According to SevenNet-l3i5 (machine-learned potential), Pd2NiSi6 (space group Immm) has a shear modulus (Hill average) of 12.65 GPa and a Young's modulus (Hill average) of 36.85 GPa. According to PET-OMAD-S (machine-learned potential), ZnPd₂Li (space group Fm3̄m) has a lowest optical phonon at the zone centre (negative if imaginary) of 151.1 cm⁻¹. At the r2SCAN+rVV10 level, alpha-tin(II) oxide (space group P4/nmm) shows a formation energy of -1.5 eV/atom. Experimentally, SnO (P4/nmm) has a formation enthalpy of -285.8 kJ/mol (298 K). At the DFT-PBEsol level, Co₆Mn (space group Cmcm) (remark: doubtful) shows a calculated band gap of 0.0 eV. According to PBE+D3(BJ), PdS2 (space group Pbca) (-3% uniaxial strain along [001]) has a volume of 18 Å³/atom. In experiments on unstrained PdS2 (Pbca), the volume is 18.99 Å³/atom (diffraction). According to DFT-PBEsol, AlGaIn₄N₆ (space group Cm) ([100] axis strained uniaxially by -1.2%) has a calculated smallest direct gap of 0.580 eV. According to DFT-PBEsol, NiPtIrFe (space group P2/m) (in the FeCoPtNi lattice) has a mean distance to the nearest neighbour of 2.546 Å and a mean distance from the Ir site to its 12 nearest neighbours of 2.575 Å. At the PBE0@PBE level, K₂SbNbO₆ (space group Pmm2) (-3% equibiaxial strain in (100), other strain components zero) shows a calculated band gap of 3.8 eV. According to DFT-PBEsol, NiMgF₄ (space group Cmmm) has a volume of 11 Å³/atom. According to DFT-PBE, a 2D form of NbCrTe₄ (in-plane ε_xx = ε_yy = +4%) has a work function of 4.9 eV. At the DFT-PBEsol level, SnGeSeTe (space group P4mm) (remark: doubtful: the gap is so narrow that the bands may be crossed or inverted) shows a calculated smallest direct gap of 0.197 eV. At the DFT-PBEsol level, a 2D form of InBiSb₄Te₉ (in-plane ε_xx = ε_yy = +1.6%) (remark: doubtful) shows a mean electron effective mass of 0.53 m_e. According to RPBE, ZnCu₃NiCo₃ (space group P6̄m2) has a calculated band gap of 0.0 eV. At the PET-OMat-S (machine-learned potential) level, Al₅AsSb₄ (space group R3m) ((0001)-plane biaxial strain: +1%) shows an energy relative to the unstrained cell of 1.987 meV/atom and a mean in-plane stress, positive in tension of 1.089 GPa. At the DFT-PBE level, AlInSc₂O₆ (space group R3) (R3-ordered, unlike-pair fraction 46%) shows a calculated band gap of 3.3 eV. At the PET-MAD-S 1.6 (machine-learned potential) level, CuAuSn (space group I4/mmm) (-1.5% biaxial strain in the (110) plane) shows an energy relative to the unstrained cell of 3.204 meV/atom and a mean in-plane stress, positive in tension of -1.923 GPa.